[PET-OMAD-S (machine-learned potential)] Cu2ZnPbS4 (Pmn21, #31): mean atomic volume = 20.1 Å³ per atom
[SevenNet-l3i5 (machine-learned potential)] CoCu (R-3m, #166): mean atomic volume = 11.4 Å³ per atom
[PET-OMAD-S (machine-learned potential)] Ag3PTe4 (Pmn21, #31): mean atomic volume = 29.4 Å³ per atom
[r2SCAN meta-GGA] MgY2ZnCd3 (Cm, #8): mean atomic volume = 23.1 Å³ per atom
[r2SCAN meta-GGA] Ag5CuAu (P2/m, #10): mean atomic volume = 16.5 Å³ per atom
[r2SCAN meta-GGA] Sc4PN3 (Pm-3m): mean atomic volume = 13.4 Å³ per atom
[r2SCAN meta-GGA] Ti6Al2C (Fm-3m, #225): mean atomic volume = 15.5 Å³ per atom
[HSE06 hybrid DFT] rock-salt AlN: mean atomic volume = 8.2 Å³ per atom [experiment: AlN (P63mc): volume 10.43 Å³/atom (diffraction)]
[r2SCAN meta-GGA] LiPtPd2 (Cmmm, #65): mean atomic volume = 14.2 Å³ per atom
[MACE-MPA-0 (machine-learned potential)] TiTa2NbO8 (Pmm2) (remark: doubtful: it relaxed to a cell whose proportions differ from the given one's by over 8%): mean atomic volume = 18.1 Å³ per atom
[rigid-ion Morse (force field)] Zr3TiO8 (Cm, #8): mean atomic volume = 14.4 Å³ per atom
[r²SCAN+rVV10] RuNi (P3m1, #156): mean atomic volume = 12.1 Å³ per atom
[PET-OMAD-S (machine-learned potential)] Mg3Hg2STe4 (Cm, #8): mean atomic volume = 31.6 Å³ per atom
[PET-MAD-S 1.6 (machine-learned potential)] MgHg4STe2Se2 (Pm): mean atomic volume = 30.7 Å³ per atom
[rev-vdW-DF2] BaPbI (R-3m, #166): mean atomic volume = 43.7 Å³ per atom
[PET-MAD-S 1.6 (machine-learned potential)] Pb4Cd2Te5Se (C2/m, #12): mean atomic volume = 32.0 Å³ per atom
[r2SCAN meta-GGA] MgLa2Cu2 (P4/mbm, #127): mean atomic volume = 24.6 Å³ per atom [experiment: volume 24.86 Å³/atom (diffraction)]
[SevenNet-l3i5 (machine-learned potential)] Fe3Co3Pt2Ni2 (P4mm, #99): mean atomic volume = 12.3 Å³ per atom
[r2SCAN meta-GGA] TiNb3NiCu3 (Pmm2, #25): mean atomic volume = 14.7 Å³ per atom
[r2SCAN meta-GGA] Y6Rh2AlIn5Ge4 (Amm2, #38): mean atomic volume = 21.5 Å³ per atom
[DFT (PBEsol)] LiC2HO2 (P-1, #2): mean atomic volume = 9.7 Å³ per atom [experiment: volume 9.79 Å³/atom (120 K, diffraction)]
[r2SCAN meta-GGA] Si2GeO6 (C2, #5): mean atomic volume = 12.9 Å³ per atom
[DFT (PBEsol)] Nb6Zn2Mg3In (I4mm, #107): mean atomic volume = 17.5 Å³ per atom
[r2SCAN meta-GGA] YIr4Ge6 (I-42m, #121): mean atomic volume = 17.8 Å³ per atom
[r2SCAN meta-GGA] ScCuGa (Pnma, #62): mean atomic volume = 16.4 Å³ per atom
[r²SCAN+rVV10] ScCr5 (C2/m, #12): mean atomic volume = 12.6 Å³ per atom
[r2SCAN meta-GGA] IrRhCo2 (I-4m2, #119): mean atomic volume = 12.6 Å³ per atom
[HSE06+D3] H6SeSBr2 (R3m, #160): mean atomic volume = 16.5 Å³ per atom
[r²SCAN+SOC] Ti6CuRhPt4 (I4/mmm, #139): mean atomic volume = 14.9 Å³ per atom
[DFT (PBEsol)] HfTaMn2 (Fm-3m): mean atomic volume = 14.4 Å³ per atom
[PET-OMat-S (machine-learned potential)] Ti5RhPd4 (P4/mmm, #123): mean atomic volume = 15.5 Å³ per atom
[SevenNet-l3i5 (machine-learned potential)] USi (Pnma, #62): mean atomic volume = 19.4 Å³ per atom